First-principles data

| Formula | Space group | Method | Remark | E_f [eV/atom] | measured |
|---|---|---|---|---|---|
| russellite WBi2O6 | - | hybrid DFT (HSE06) | - | -1.65 | formation enthalpy -1441 kJ/mol, or -1.659 eV/atom (oxide-melt solution calorimetry) |
| perovskite KCuF3 | I4/mcm | DFT (r2SCAN) | - | -2.39 | - |
| 1T-GeI2 | - | optB86b-vdW | - | -0.34 | formation enthalpy -77.83 kJ/mol (powder, 298 K, solution calorimetry) |
| N6H24Sb4S3O12F12 | P3 | revPBE | it relaxed far from the starting structure | -1.12 | - |
| half-Heusler CoHfSb | F-43m | AM05 | - | -0.74 | - |
| RhLa | Cmcm | BLYP | - | -0.90 | formation enthalpy -113 kJ/mol (298 K, high temperature calorimetry) |
| Cs4GeP4Se12 | Pca21 | revPBE+D3 | - | -0.53 | - |
| Ba6SbB3S12 | P21/c | vdW-DF-cx | - | -1.51 | - |
| K2Hg(CN)4 | Fd-3m | r2SCAN+D4 | - | 0.00 | formation enthalpy -32.2 kJ/mol |
| cubic TiBr4 | - | BEEF-vdW | - | -1.27 | formation enthalpy -616.7 kJ/mol (298 K) |
| zinc-blende ZnS | F-43m | vdW-DF-cx | - | -0.83 | formation enthalpy -206.1 kJ/mol |
| Ag2KSbS3 | P-1 | r2SCAN+D3 | - | -0.55 | - |